Computed values

When Ruddlesden–Popper Sr<sub>3</sub>Sn<sub>2</sub>O<sub>7</sub> (space group Cmc2<sub>1</sub>, orthorhombic) is calculated with Slack's formula on r²SCAN's elastic constants, the Slack-model lattice thermal conductivity κ<sub>L</sub> at 300 K is 4.8 W/m·K.
When RbAg<sub>2</sub>AsS<sub>4</sub> (space group I222, orthorhombic) is calculated with r²SCAN+rVV10, the crystal density is 4.36 g/cm^3, the decomposition energy (negative if stable) is -6 meV atom⁻¹ and the cohesive energy of the solid is 3.28 eV per atom.
When Li<sub>4</sub>TeO<sub>5</sub> (space group P-1, triclinic) is calculated with r²SCANh, the calculated E<sub>gap</sub> is 4.8 eV.
We ran r²SCAN0 on calcium orthogermanate (space group Cmc2<sub>1</sub>, orthorhombic) and found that its mean atomic volume is 11 Å3/atom. Experiment gives Ca2GeO4 (Pnma) a volume of 14.46 Å³/atom (295 K, diffraction).
We ran r²SCAN+rVV10 on Sc<sub>3</sub>Co<sub>2</sub>Ge<sub>3</sub> (space group Cmcm, orthorhombic) and found that its net spin moment is 0.0 Bohr magnetons per atom.
We ran r²SCAN+DMFT at 600 K with a fixed double counting on Co3Zn5 (space group Cmmm) (remark: with mostly assumed scattering) and found that its electronic contribution to the thermal conductivity of the paramagnetic phase at 600 K (DMFT) is 30.3 W/m·K.
We ran r²SCAN+U on Sc<sub>3</sub>MoO<sub>6</sub> (space group R-3, rhombohedral) and found that its modulus of rigidity is 75 GPa and its Young's modulus is 197 GPa.
We ran hybrid DFT (HSE06) on Ca<sub>4</sub>ZrO<sub>6</sub> (space group R-3c, rhombohedral) and found that its κ<sub>L</sub> along the highest-κ<sub>L</sub> direction (BTE, HSE06, 300 K) is 2.94 W/m·K.
When K6Ti2O7 (space group P21/c) is calculated with hybrid DFT (HSE06), the mean atomic volume is 19 Å3/atom. In the lab, K6Ti2O7 (P21/c) shows a volume of 19.16 Å³/atom (diffraction).
We ran r²SCAN+U with independent particles and r²SCAN+U's gap on NdCu3Ga4O12 (space group Im-3) and found that its variation of the optical absorption onset with polarisation is 0.00 eV, its independent-particle electronic dielectric constant is 7.57, its absorption coefficient at 589 nm is 51.82 per μm and its theoretical maximum solar cell efficiency for a film 30 nm thick is 21.94 %.
When a (11-20)-oriented surface of Ba<sub>3</sub>Cr<sub>2</sub>S<sub>6</sub> (space group R-3c, rhombohedral) is calculated with DFT (r2SCAN), the IP is 3.4 eV.
We ran derived from AMSET without the carriers' screening of phonons (r²SCAN's bands fitted to HSE06's, with spin-orbit coupling), and from the phonons' Boltzmann equation (r²SCAN+rVV10) on RbAs (space group P2<sub>1</sub>2<sub>1</sub>2<sub>1</sub>, orthorhombic) and found that its peak n-type ZT at 600 K with the lattice thermal conductivity scaled from 300 K is 0.445.